Calculated properties

r2SCAN run on RbNaCa₂P₂ in P4mm, no. 99 finished: density = 2.248 g/cm³, mean distance to the nearest neighbour = 2.927 Å, lattice constant a = 5.032 Å, lattice constant c = 7.307 Å, mean distance from the Ca site to its 4 nearest neighbours = 2.873 Å
HSE06 run on BaGeP in P6̄m2, no. 187 finished: energy of formation = -0.59 eV per atom
r²SCAN+rVV10 run on VFe₄AlSi₂ in R3̄m, no. 166 (remark: doubtful) finished: mean electron mass = 2.06 electron masses
PBEsol run on MgNiCuZn in F4̄3m, no. 216 (remark: without LO-TO splitting) finished: top optical phonon = 314 cm⁻¹
r²SCAN+rVV10 run on BaRuNiAs₂ in I4̄m2, no. 119 finished: energy of formation = -0.75 eV per atom
PBEsol run on CaZnGeH in P4/nmm, no. 129 finished: calculated band gap = 0.00 eV
HSE06 run on Sc₃AlSi₂ in Immm, no. 71 finished: energy of formation = -0.76 eV per atom
PET-OMAD-S (machine-learned potential) run on Rb2ZnGeS4 in I-42m finished: shear modulus (Hill average) = 15.91 GPa, Young's modulus (Hill average) = 39.95 GPa, elastic constant C11 = 47.68 GPa, elastic constant C12 = 12.18 GPa, elastic constant C13 = 7.87 GPa, elastic constant C33 = 105.9 GPa
MGGAC run on TiO in P6̄2m, no. 189, -0.8% biaxial strain in the (10-10) plane finished: density of states within about 0.2 eV of the Fermi level = 0.086 states/eV per atom
PET-MAD-S 1.6+D3(BJ) (machine-learned potential) run on In₆AsP₃Sb₂ in P1, no. 1 (remark: without LO-TO splitting) finished: top optical phonon = 319 cm⁻¹
PBEsol run on Rb₂ThAu₂Se₄ in C2/m, no. 12 (remark: without LO-TO splitting) finished: top optical phonon = 182 cm⁻¹
PBEsol run on Sr2PtZn in Amm2 (remark: without LO-TO splitting) finished: top optical phonon = 180 cm⁻¹
r2SCAN run on α-Sn in Fd-3m finished: density = 5.570 g/cm³, mean distance to the nearest neighbour = 2.843 Å, lattice constant a = 6.566 Å, mean distance from the Sn site to its 4 nearest neighbours = 2.843 Å [measured: density = 5.75 g/cm³ (gray tin), a = 6.49 Å (α (grey, cubic))]
MACE-MPA-0 (machine-learned potential) run on CoNiAg in I4mm, no. 107 finished: energy of formation = 0.24 eV per atom
MACE-MPA-0 (machine-learned potential) run on AlGaSTe2 in Cc finished: energy of formation = -0.53 eV per atom
r2SCAN run on Pb2HfTiO6 in R3, on the lattice of Pb2HfZrO6 finished: lowest optical phonon at the zone centre (negative if imaginary) = 80.15 cm⁻¹, mean electronic relative permittivity = 4.776, long-wavelength refractive index (mean over directions) = 2.185
r2SCAN run on B1 InSe, +3% uniaxial strain along [001], other dimensions held finished: density of states within about 0.2 eV of the Fermi level = 0.452 states/eV per atom, mean Fermi velocity = 8.763 10⁵ m/s, energy relative to the unstrained cell = 3.781 meV/atom, uniaxial stress, positive in tension = 1.507 GPa
vdW-DF-cx run on LiZrRuBi in F4̄3m, no. 216 finished: calculated band gap = 0.42 eV
r²SCAN+D3(BJ) run on Sc₆WO₁₂ in R3̄, no. 148 finished: calculated band gap = 3.64 eV
vdW-DF2 run on TaRuAl in Cmcm, no. 63 finished: density of states within about 0.2 eV of the Fermi level = 0.445 states/eV per atom
rev-vdW-DF2 run on cinnabar (HgS) in P3₂21, no. 154 (remark: without LO-TO splitting) finished: top optical phonon = 315 cm⁻¹ [measured: highest zone-centre phonon = 342 cm⁻¹ (Raman and infrared spectroscopy)]
B3LYP run on KNaMg₂Ge₄O₁₀F₂ in C2/m, no. 12 finished: calculated band gap = 5.44 eV
PET-OMat-S (machine-learned potential) run on MgY₂Ni₂ in Immm, no. 71, at 1.5 GPa finished: lowest optical phonon at the zone centre (negative if imaginary) = 126.1 cm⁻¹
HISS+SOC run on Sr₃LaY₃O₉ in R3, no. 146, on the lattice of Ba3LaY3O9 finished: calculated smallest direct gap = 5.495 eV
r2SCAN run on HfSnO4 in Pmmm finished: lattice constant a = 3.202 Å, lattice constant b = 6.782 Å, lattice constant c = 6.791 Å, density = 8.134 g/cm³, mean distance to the nearest neighbour = 2.072 Å
LDA run on Mg4S2SeTe in C2/m finished: volume = 20.1 Å³ per atom
r2SCAN run on LaGe5 in Immm, +1.5% biaxial strain in the (100) plane finished: density of states within about 0.2 eV of the Fermi level = 0.408 states/eV per atom, energy relative to the unstrained cell = 4.363 meV/atom, mean in-plane stress, positive in tension = 2.148 GPa
r2SCAN run on SrYAgSe3 in Cmcm finished: lowest optical phonon at the zone centre (negative if imaginary) = 40.81 cm⁻¹, mean electronic relative permittivity = 6.541, long-wavelength refractive index (mean over directions) = 2.558
LDA run on Ti₃VIn₂ in P4/mmm, no. 123, at 10 GPa finished: volume = 15.5 Å³ per atom
HSE06 run on ordered Mg₀.₇₅Hg₀.₂₅Te in P4̄3m, no. 215, at 6 GPa finished: volume = 30.2 Å³ per atom
LDA run on In₂S₂Se in Imm2, no. 44 finished: volume = 25.3 Å³ per atom
PBEsol run on AgIn₂AsSe₂ in I4̄m2, no. 119 finished: bulk modulus = 54 GPa